Calculated properties

With HSE06+D3(BJ), we obtain for Nb2WVS8 in Pmm2 a density of states within about 0.4 eV of the Fermi level of 0.139 states/eV per atom and a largest spin moment on one atom of 1.414 μB.
Calculations on SnTaZrS₆ in Cm with HSE yield a computed band gap of 0.00 eV.
Calculations on AlIr₆Cd₅ in Immm with HISS yield a computed band gap of 0.00 eV.
With rSCAN, we obtain for CuPdLa₂ in P4/mmm a density of states within about 0.2 eV of the Fermi level of 0.862 states/eV per atom and a mean Fermi velocity of 4.463 10⁵ m/s.
Calculations on CuRbC₂ in P4/mmm with GGA-PBEsol yield a volume of 24.4 Å³ per atom. When it is measured, the volume is 24.47 Å³/atom (diffraction).
With HSE, we obtain for W₂ZrNbC₄ in P1̄ a computed band gap of 0.00 eV.
Calculations on Sn₂TiBaO₆ in P4mm with GGA-PBEsol yield a volume of 13.1 Å³ per atom.
Calculations on Ba2MgSeO6 in Fm-3m with sX-LDA yield a reflectance at 589 nm of 11.28 %, a refractive index at 589 nm of 2.012, an extinction coefficient at 589 nm of 0.000, a refractive index at 193 nm of 2.057 and an extinction coefficient at 193 nm of 0.039.